{"formula": "AgInSiS4", "sg": "I-4", "xc": "a fit to the RPA's screening (on r²SCAN's bands)", "reciprocal screening length [Å⁻¹]": 1.24}
{"formula": "zinc-blende aluminium antimonide", "xc": "hybrid DFT (HSE06)", "computed Eg^dir [eV]": 2.31, "computed band gap with SOC [eV]": 1.54, "lab value": "smallest direct gap 2.22 eV (300 K, optical), band gap 1.6 eV"}
{"formula": "Tm2CO", "sg": "C2/c", "xc": "r²SCAN, with independent particles", "k_film(365 nm)": 1.06, "index of refraction of the film at 365 nm": 2.31}
{"formula": "TmBiO3", "sg": "R3c", "xc": "DFT (r2SCAN)", "remark": "4f levels left out", "computed Eg^dir [eV]": 3.78}
{"formula": "Tb2RhAl3", "sg": "R-3m", "case": "(21-31) surface", "xc": "DFT (r2SCAN)", "specific surface energy [J m⁻²]": 1.47}
{"formula": "bismuth antimonide", "sg": "R3m", "xc": "r²SCAN+D4", "modulus of rigidity (G) [GPa]": 21, "Young's modulus of elasticity [GPa]": 53}
{"formula": "cubic Laves phase NbCo2", "xc": "DFT (r2SCAN)", "modulus of rigidity (G) [GPa]": 87, "Young's modulus of elasticity [GPa]": 230, "lab value": "Young's modulus 290 GPa (nanoindentation)"}
{"formula": "AgTe2", "sg": "Pa-3", "xc": "DFT (r2SCAN)", "average volume per atom [Å^3/atom]": 28.8}
{"formula": "NbCo2B", "sg": "P2_1/c", "xc": "DFT (r2SCAN)", "formation energy per atom [eV per atom]": -0.38}
{"formula": "β-germanium(IV) nitride", "xc": "G0W0@r²SCAN", "computed G₀W₀ quasiparticle band gap [eV]": 4.01}
{"formula": "ScTa5C5", "sg": "C2/m", "xc": "DFT (r2SCAN)", "plasma frequency anisotropy ωp,mid/ωp,max along the principal axes": 0.91, "solar absorptance αs (flat surface) [%]": 48, "daylight transmittance at a film thickness of 10 nm [%]": 25, "−Re(ε)/Im(ε) at a wavelength of 633 nm": 0.00, "reflectivity at 633 nm [%]": 46, "reflectance difference between polarizations at 633 nm [points]": 8}
{"formula": "ScMn2", "sg": "Cmcm", "xc": "r²SCAN+DMFT at 600 K with a fixed double counting, paramagnetic, with an assumed rate for phonons", "dc resistivity ρ at T = 600 K (DMFT) [μΩ-cm]": 124}
{"formula": "Fe3CoAl4", "sg": "P4/mmm", "case": "NSP calculation", "xc": "DFT (r2SCAN)", "average volume per atom [Å^3/atom]": 11.4}
{"formula": "Hf3SnO8", "sg": "P1", "xc": "the RPA on the rivals' mixture (on r²SCAN's orbitals)", "RPA energy relative to competing phases [meV/atom]": 34}
{"formula": "MnNi3Ga", "sg": "Cmmm", "case": "(100) surface", "xc": "DFT (r2SCAN)", "specific surface energy [J m⁻²]": 2.08}
{"formula": "NaBa2O", "sg": "Cmme", "case": "(021) surface", "xc": "r²SCAN+rVV10", "specific surface energy [J m⁻²]": 0.30}
{"formula": "Nb3SBr4Cl3", "sg": "P3m1", "xc": "r²SCAN+rVV10", "average volume per atom [Å^3/atom]": 24.0}
{"formula": "NiInCr4Se8", "sg": "F-43m", "xc": "hybrid DFT (HSE06)", "computed VBM–CBM gap [eV]": 1.02}
{"formula": "ordered Mg0.5Zn0.5S", "sg": "P-4m2", "xc": "G0W0@r²SCAN", "G₀W₀ valence-band complexity factor": 2.2, "mh* (G0W0, lightest direction) [m₀]": 1.20, "G₀W₀ quasiparticle hole mass in the direction of largest mass [m₀]": 1.34, "assured hole complexity factor (G0W0)": 2.2, "assured valence-band density of states effective mass in the G0W0 approximation [m₀]": 2.12}
{"formula": "Y4Se3", "sg": "Cmmm", "xc": "DFT (r2SCAN)", "average volume per atom [Å^3/atom]": 26.0}
{"formula": "Sc4Co3Al16", "sg": "P4/mmm", "xc": "DFT (r2SCAN)", "formation energy per atom [eV per atom]": -0.46}
{"formula": "CsCl-type MgAg", "xc": "DFT (r2SCAN)", "magnetization M [Bohr magnetons per atom]": 0.00}
{"formula": "LaCdAsO", "sg": "P4/nmm", "xc": "DFT (r2SCAN)", "theoretical density [g/cm^3]": 6.84, "energy relative to competing phases [meV/atom]": -83, "cohesive energy (E_coh) [eV per atom]": 4.69}
{"formula": "wurtzite InP", "sg": "P63mc", "xc": "hybrid DFT (HSE06)", "formation energy per atom [eV per atom]": -0.33, "lab value": "InP (F-43m): formation enthalpy -88.7 kJ/mol, or -0.46 eV/atom (298 K)"}
{"formula": "TbGaO3", "sg": "Pnma", "xc": "hybrid DFT (HSE06)", "remark": "with a line 78% as strong at 259 cm⁻¹", "wavenumber of the most intense Raman band calculated with HSE06 [cm-1]": 510}
{"formula": "ordered Mg0.5Hg0.5O", "sg": "R-3m", "case": "temperature: 300", "xc": "hybrid DFT (HSE06)", "highest principal lattice thermal conductivity at 300 K from the Peierls–Boltzmann equation with the HSE06 hybrid functional [W m-1 K-1]": 25.85, "orientation-averaged phonon thermal conductivity at 300 K excluding phonon-isotope scattering (BTE with the HSE06 hybrid functional) [W m-1 K-1]": 17.94, "4-phonon scattering normalised by total scattering for heat-transporting modes at 300 K (phonon Boltzmann equation, HSE06 hybrid DFT) [%]": 7.5, "cutoff MFP giving half of the total lattice thermal conductivity at 300 K by the BTE with the HSE06 hybrid functional [nm]": 37.2, "lattice thermal conductivity κa at 300 K (Boltzmann transport, HSE06 hybrid functional) [W m-1 K-1]": 13.52, "κL along b at 300 K (BTE, HSE06) [W m-1 K-1]": 13.52}
{"formula": "Gd2OsAg", "sg": "P4/mmm", "xc": "DFT (r2SCAN)", "average volume per atom [Å^3/atom]": 22.4}
{"formula": "Ca2Mn3O8", "sg": "C2/m", "xc": "r²SCAN+U", "remark": "without scattering by spins", "a-axis lattice thermal conductivity κ_lat at 300 K (r2SCAN+U, phonon BTE) [W m-1 K-1]": 13.18, "κ_lat,b (300 K, BTE, r²SCAN+U) [W m-1 K-1]": 18.70, "κph ∥ c (300 K, BTE, r2SCAN with Hubbard U) [W m-1 K-1]": 21.16, "phonon thermal conductivity κph in the direction where it is highest, from the Boltzmann equation with r2SCAN+U at 300 K [W m-1 K-1]": 21.19, "r2SCAN+U BTE mean phonon thermal conductivity at 300 K neglecting phonon-isotope scattering [W m-1 K-1]": 17.59}
{"formula": "Zn2Sn2Sb3P", "sg": "C2", "xc": "r²SCAN's bands fitted to HSE06's (with spin-orbit coupling)", "Eg used (HSE06+SOC) [eV]": 0.55}
{"formula": "lanthanum oxide bromide", "sg": "P4/nmm", "case": "temperature: 300", "xc": "Boltzmann equation in r²SCAN+rVV10", "Tr(κL)/3 at 300 K from DFT (r2SCAN) and the Boltzmann transport equation [W m-1 K-1]": 5.71, "smallest eigenvalue of the κL tensor at 300 K (r2SCAN-BTE) [W m-1 K-1]": 2.23, "max/min LTC anisotropy at 300 K (DFT-r2SCAN + BTE)": 3.34, "average relative linewidth ⟨Γ/ω⟩ at 300 K from the r2SCAN phonon Boltzmann equation [%]": 1.60, "fractional contribution of intermode tunnelling to κph at T = 300 K from the phonon Boltzmann equation in r2SCAN [%]": 2.20}
{"formula": "zircon-type NbBO4", "xc": "hybrid DFT (HSE06)", "computed Eg^dir [eV]": 4.33, "theoretical density [g/cm^3]": 5.29, "energy relative to competing phases [meV/atom]": -27, "lab value": "density 5.27 g/cm³ (zircon type, X-ray density)"}
{"formula": "Cs3AlO3", "sg": "P2_1/c", "case": "(010) surface", "xc": "DFT (r2SCAN)", "IP [eV]": 2.39}